crystal; symmetry; system; theory; remark; result; measured
ordered HgSn0.5Si0.5As2; I-42m, No. 121; -; PET-OMat-S (machine-learned potential); -; "shear modulus (VRH average) 20.75 GPa; polycrystalline Young's modulus (Hill) 55.04 GPa; single-crystal elastic constant C11 70.60 GPa; single-crystal elastic constant C12 44.30 GPa; single-crystal elastic constant C13 42.97 GPa; single-crystal elastic constant C33 73.94 GPa"; -
orthorhombic perovskite O3ScV; -; uniaxial [010] strain of +1%; DFT-PBEsol; -; cell volume per atom 10 A^3/atom; -
AgGdOSe; P4/nmm, No. 129; -; TASK; -; "directionally averaged hole effective mass (harmonic mean) 0.556 m_0; highest spin moment of any atom 6.750 μB"; -
Ti2Al7; Fmmm; -; SevenNet-l3i5 (machine-learned potential); -; cell volume per atom 16 A^3/atom; -
ordered Ba0.75Sr0.25NiO2; Imm2, No. 44; uniaxial [001] strain of -0.5%; DFT-r2SCAN; doubtful; electron effective mass m* 5.67 m_0; -
CrRhPd6; P4/mmm; -; DFT-r2SCAN; doubtful; enthalpy of formation 0.0 eV/atom; -
Nb11Ta; Cmmm; at 6 GPa; DFT-HSE06; -; density of states within about 0.4 eV of the Fermi energy 1.157 states/eV per atom; -
chalcopyrite magnesium silicon arsenide; -; -; DFT-HSE06; -; "calculated lowest direct bandgap 1.839 eV; median energy of optical transitions 5.078 eV"; band gap = 1.83 eV
C16H4F6P2O2; P-1; -; r²SCAN+D3(BJ); -; electron effective mass m* 3.24 m_0; -
calcium titanium oxide Ca3Ti2O7; Cmc2_1, No. 36; -; AK13; -; calculated lowest direct bandgap 2.873 eV; band gap = 3.94 eV (single crystal, 300 K, optical absorption)
intermetallic HfZr2Pt4Bi4; Ama2, No. 40; -; MACE-MPA-0+D3(BJ) (machine-learned potential); -; cell volume per atom 24 A^3/atom; -
Al2BeN4Si; I-42m, No. 121; -; DFT-PBEsol; -; "single-crystal elastic constant C33 337.1 GPa; single-crystal elastic constant C44 195.0 GPa; Hill-averaged Poisson ratio 0.233; polycrystalline longitudinal sound velocity 11.03 km s⁻¹; transverse sound velocity v_t of the polycrystalline aggregate 6.505 km s⁻¹; Debye temperature (elastic) 1016 K"; -